Q: What does PBEsol give for a film with its surfaces parallel to the (001) planes of iron (about 14 Å thick, with Co for the outermost Fe) (remark: doubtful)?
A: The DOS within ~0.2 eV of E_F is 1.358 states/eV per atom, the spin polarization near the Fermi level is -18.71 % and the maximum spin magnetic moment on a single atom is 2.086 μB.

Task: estimate the PBEsol result for a (100) slab of ThCoSi₃ (I4mm, No. 107) (6.2 Å film).
Answer: DOS within ~0.2 eV of E_F 0.590 states/eV per atom

Task: estimate the PBE result for gold.
Answer: DOS within ~0.2 eV of E_F 0.275 states/eV per atom and ⟨v_F⟩ 13.64 10⁵ m/s

Q: What does LDA give for a nanosheet of VSnS₄ (P2/m, No. 10) (2 layers) (remark: doubtful: the cells may differ in a second way, such as a distortion that only some of them made, so their differences needn't come from the stated change)?
A: The DOS within ~0.2 eV of E_F is 0.444 states/eV per atom and the spin polarization near the Fermi level is 40.57 %.

Q: What does PBEsol give for a (010) slab of WMo (Cmmm, No. 65) (6.7 Å film) (remark: doubtful)?
A: The DOS within ~0.2 eV of E_F is 0.945 states/eV per atom.

Q: What does LDA give for a (0001) slab of Nb₂Mn (P3̄m1, No. 164) (5.7 Å film) (remark: doubtful)?
A: The DOS within ~0.2 eV of E_F is 1.126 states/eV per atom.

Task: estimate the PBEsol result for a (112̄0) slab of TiMoN (P3m1, No. 156) (4.5 Å film).
Answer: DOS within ~0.2 eV of E_F 0.668 states/eV per atom

Task: estimate the vdW-DF-cx result for AlBNSb (P3m1, No. 156).
Answer: DOS within ~0.2 eV of E_F 0.095 states/eV per atom

Task: estimate the PBEsol result for the (110) surface of bct Sn (I4/mmm) (10.0 Å film).
Answer: DOS within ~0.2 eV of E_F 0.521 states/eV per atom

Task: estimate the optB88-vdW result for a (001) slab of molybdenum (6.3 Å film).
Answer: DOS within ~0.2 eV of E_F 1.256 states/eV per atom

Q: What does PBE give for a (110) slab of MoSi2-type Hf₂Cu (I4/mmm, No. 139) (4.4 Å film)?
A: The DOS within ~0.2 eV of E_F is 1.345 states/eV per atom.

Task: estimate the vdW-DF-cx result for AgSiF6 (P-1).
Answer: DOS within ~0.2 eV of E_F 0.750 states/eV per atom

Q: What does PBEsol give for the (110) surface of FeNi3B2 (Fmm2) (7.2 Å film) (remark: not the ground state)?
A: The DOS within ~0.2 eV of E_F is 0.847 states/eV per atom, the spin polarization near the Fermi level is -43.71 % and the maximum spin magnetic moment on a single atom is 2.523 μB.

Task: estimate the LDA (VWN) result for a (001) slab of Ru₂Al₃ (I4/mmm, No. 139) (14.3 Å film) (remark: doubtful).
Answer: DOS within ~0.2 eV of E_F 0.210 states/eV per atom

Q: What does PBE give for the (11-20) surface of MoN (P63/mmc) (7.1 Å film)?
A: The DOS within ~0.2 eV of E_F is 0.617 states/eV per atom.

Q: What does PBE give for CoCu (P-6m2)?
A: The DOS within ~0.2 eV of E_F is 0.971 states/eV per atom, the ⟨v_F⟩ is 3.259 10⁵ m/s, the spin polarization near the Fermi level is -65.35 %, the modulus of rigidity (Hill average) is 65.90 GPa, the Young's modulus (Voigt–Reuss–Hill average) is 174.8 GPa and the elastic stiffness c11 is 290.9 GPa.

Task: estimate the r²SCAN result for a (010) slab of Mo₃Al (Immm, No. 71) (4.4 Å film).
Answer: DOS within ~0.2 eV of E_F 1.044 states/eV per atom

Task: estimate the r²SCAN result for a (112̄0) slab of Ti₂ZrCN₂ (P3m1, No. 156) (9.3 Å film).
Answer: DOS within ~0.2 eV of E_F 0.420 states/eV per atom

Q: What does RPBE give for the (10-10) surface of L11 NiCu (R-3m) (5.7 Å film)?
A: The DOS within ~0.2 eV of E_F is 1.036 states/eV per atom, the spin polarization near the Fermi level is -46.32 % and the maximum spin magnetic moment on a single atom is 0.605 μB.

Q: What does AM05 give for TiCuAl₂ (P4/mmm, No. 123)?
A: The DOS within ~0.2 eV of E_F is 0.550 states/eV per atom and the ⟨v_F⟩ is 3.751 10⁵ m/s.

Q: What does PBE give for a (110) slab of MnFe (P4/mmm, No. 123) (8.6 Å film) (remark: doubtful)?
A: The DOS within ~0.2 eV of E_F is 1.823 states/eV per atom.

Q: What does PBE give for a (010) slab of Nb₆AsP₅ (Imm2, No. 44) (5.0 Å film)?
A: The DOS within ~0.2 eV of E_F is 0.813 states/eV per atom.

Task: estimate the vdW-DF-cx result for a nanosheet of yttrium tritelluride (Cmcm, No. 63) (1 layer) (remark: doubtful).
Answer: DOS within ~0.2 eV of E_F 0.247 states/eV per atom

Task: estimate the PBE+U result for ZrTi₂N₂O (I4mm, No. 107).
Answer: DOS within ~0.2 eV of E_F 0.500 states/eV per atom

Q: What does PBE give for a (112̄0) slab of CoNiCu (P3m1, No. 156) (3.8 Å film)?
A: The DOS within ~0.2 eV of E_F is 1.269 states/eV per atom, the spin polarization near the Fermi level is -73.50 % and the maximum spin magnetic moment on a single atom is 1.916 μB.

Task: estimate the PBEsol result for TiTaNbC₃ (I4mm, No. 107).
Answer: DOS within ~0.2 eV of E_F 0.325 states/eV per atom, modulus of rigidity (Hill average) 219.7 GPa, Young's modulus (Voigt–Reuss–Hill average) 533.6 GPa, elastic stiffness c11 598.9 GPa, elastic stiffness c12 219.2 GPa and elastic stiffness c13 120.1 GPa

Q: What does LDA give for a (112̄0) slab of PdNi (R3̄m, No. 166) (5.3 Å film)?
A: The DOS within ~0.2 eV of E_F is 1.750 states/eV per atom, the spin polarization near the Fermi level is -80.91 % and the maximum spin magnetic moment on a single atom is 0.931 μB.

Task: estimate the rSCAN result for a (001) slab of palladium (15.5 Å film).
Answer: DOS within ~0.2 eV of E_F 2.015 states/eV per atom

Task: estimate the LDA (VWN) result for a (111) slab of CaF2-type nickel disilicide (12.4 Å film).
Answer: DOS within ~0.2 eV of E_F 0.309 states/eV per atom

Q: What does PBE give for L12 LaTl3 (Pm-3m)?
A: The DOS within ~0.2 eV of E_F is 0.485 states/eV per atom.

Task: estimate the PBEsol result for a (10-10) film of CaLi2 (about 11 Å thick).
Answer: DOS within ~0.2 eV of E_F 0.768 states/eV per atom

In the lab, FeAl (Pm-3m) shows an ordered moment of 0 μB (for Fe).
Task: estimate the LDA result for CsCl-type iron monoaluminide.
Answer: DOS within ~0.2 eV of E_F 1.123 states/eV per atom, ⟨v_F⟩ 3.106 10⁵ m/s, spin polarization near the Fermi level -69.38 % and maximum spin magnetic moment on a single atom 0.671 μB